| compound | space group | case | experiment | method | remark | result |
|---|---|---|---|---|---|---|
| A15 CoV₃ | - | Fe-on-Co substitution, on 1 of 8 sublattice sites | - | PET-OMat-S (machine-learned potential) | - | energy of substitution 0.00 eV |
| trigonal Mg₃HgS₂Se₂ | P3m1 | (112̄0) facet, 4.1 Å thick film | - | GGA-PBEsol | - | calculated band-gap energy 2.56 eV |
| tetragonal Pd₂CaAs₂ | I4/mmm | (100) facet, 4.3 Å thick film | - | MACE-MPA-0 (machine-learned potential) | - | surface energy γ 0.68 J/m^2 |
| hexagonal LiSe | P6₃/mmc | - | - | PBE0@PBE | - | calculated band-gap energy 1.59 eV |
| trigonal Si₂CGe | P3m1 | (112̄0) facet, 3.5 Å thick film | - | optB86b-vdW | doubtful: it includes the strain energy of another functional's geometry | surface energy γ 0.90 J/m^2 |
| MgZn3O4 | P3m1 | neutral Zn vacancy (site 4 of 6), 48-atom cell | - | PW91 | doubtful: the moment doesn't fit the electron count, so bands are partly filled on this k-mesh | total spin moment m_s of the cell 1.748 μB; largest on-site spin moment 0.345 μB |
| C14 Co₂Ta | P6₃/mmc | (101̄0) facet, 12.4 Å thick film | - | r2SCAN+rVV10 | - | near-Fermi-level density of states (DOS, window half-width ≈ 0.2 eV) 1.291 states/eV per atom; spin polarization near E_F -23.53 %; largest on-site spin moment 1.807 μB |
| orthorhombic MoTiSi₄ | F222 | - | - | GGA-PBE | - | formation energy -0.51 eV per atom |
| trigonal Mg₈CaSr₃ | P3m1 | - | - | r²SCAN | doubtful | near-Fermi-level density of states (DOS, window half-width ≈ 0.4 eV) 0.709 states/eV per atom |
| rhombohedral In₂AlScO₆ | R3 | - | - | GGA-PBE | - | calculated band-gap energy 2.77 eV |
| tetragonal GeSiO₄ | P4̄2₁m | (100) facet, 8.6 Å thick film | - | PBEsol+D3 | doubtful: it includes the strain energy of another functional's geometry | surface energy γ 1.46 J/m^2 |
| TiTaNbN3 | Pmm2 | neutral Ta-on-Ti antisite, 24-atom cell, from the pure elements | - | DFT-LDA | doubtful: it includes the strain energy of another functional's geometry | defect formation enthalpy ΔH_f 0.40 eV |
| NiAs-type BiRh | - | (101̄0) facet, 14.5 Å thick film | - | GGA-PBE | - | near-Fermi-level density of states (DOS, window half-width ≈ 0.2 eV) 0.654 states/eV per atom |
| PtCrSb2 | - | (10-10) film, about 7 Å thick | - | GGA-PBEsol | - | lattice parameter a 4.127 angstrom; cell length b 5.444 angstrom; average nearest-neighbour interatomic distance 2.680 angstrom; geometric thickness (center to center of the outermost atoms) 5.772 angstrom |
| Ge2SbAlS5 | P3m1 | sheet, 1 layer | - | rev-vdW-DF2 | doubtful | ionization energy 5.09 eV |
| trigonal NbSnS₄ | P3m1 | In-on-Nb substitution, on 1 of 4 sublattice sites | - | DFT-LDA | - | near-Fermi-level density of states (DOS, window half-width ≈ 0.4 eV) 0.246 states/eV per atom |
| trigonal Zr₂S₃Se | P3̄m1 | neutral Zr monovacancy (site 2 of 3), 36-atom cell, μ_i = μ_i(pure element) | - | GGA-PBE | doubtful: it includes the strain energy of another functional's geometry | defect formation enthalpy ΔH_f 6.99 eV |
| CoNiSi4 | R-3m | (11-20) surface, 7.5 Å film | - | WC | - | near-Fermi-level density of states (DOS, window half-width ≈ 0.2 eV) 0.387 states/eV per atom |
| SnGeSe2 | Pmc21 | sheet, 1 layer | - | DFT-LDA | doubtful | ionization energy 5.06 eV |
| ZrNiSi2 | Pmn21 | - | - | SevenNet-0 (machine-learned potential) | without LO-TO splitting | ω_max(Γ) 373 cm-1 |
| tetragonal NiLaBN | P4/nmm | - | volume 13.29 Å³/atom (diffraction) | SevenNet-l3i5 (machine-learned potential) | - | volume per atom 13.1 Å³/atom |
| orthorhombic Ta₂HfC₃ | Immm | neutral Hf monovacancy, 30-atom cell, μ_i = μ_i(pure element) | - | vdW-DF-C09 | doubtful: it includes the strain energy of another functional's geometry | defect formation enthalpy ΔH_f 5.78 eV |
| InGa4P3As2 | R3m | (11-20) surface, 7.9 Å film | - | GGA-PBE | - | ionization energy 5.10 eV |
| Sn4Ge7Si | P3m1 | neutral Ge-on-Sn antisite (site 1 of 4), 36-atom cell, from the pure elements | - | GGA-PBEsol | - | defect formation enthalpy ΔH_f -0.08 eV |
| 1T-HfSe₂ | P3̄m1 | sheet, thickness of 4 layers | - | GGA-PBE | - | ionization energy 5.46 eV |
| orthorhombic Al₆TaTi | Cmmm | biaxial ε_∥ = +1.5% on (001) ≡ {110}_tet | - | DFT-LDA | - | near-Fermi-level density of states (DOS, window half-width ≈ 0.4 eV) 0.312 states/eV per atom |
| rhombohedral Bi | - | (112̄0) facet, 9.2 Å thick film | bulk Bi (R-3m): smallest direct gap 0.01 eV (semimetal, gap at L point, approximate) | r2SCAN+rVV10 | - | calculated band-gap energy 0.00 eV |
| Zr₃Hf₂S₁₀ | - | Se-on-S substitution (site 2 of 5) in a sheet, on 1 of 20 sublattice sites | - | DFT-LDA | - | electron affinity χ 5.48 eV |
| hexagonal NbWO₄ | P6̄m2 | neutral Nb self-interstitial, 24-site supercell | - | optB86b-vdW | - | near-Fermi-level density of states (DOS, window half-width ≈ 0.4 eV) 0.241 states/eV per atom |
| tetragonal Zr₃HfO₈ | I4̄2m | neutral Zr self-interstitial, 24-site supercell | - | GGA-PBE | - | maximum atomic displacement in the host lattice 0.260 angstrom |
| orthorhombic NiSi | Pnma | (001) facet, 11.2 Å thick film | - | r²SCAN | - | near-Fermi-level density of states (DOS, window half-width ≈ 0.2 eV) 0.378 states/eV per atom |
| rhombohedral Bi₄Te₂Se | R3̄m | neutral Bi-on-Te antisite, 28-atom cell, μ_i = μ_i(pure element) | - | PBE+D4 | doubtful: it includes the strain energy of another functional's geometry | defect formation enthalpy ΔH_f 0.63 eV |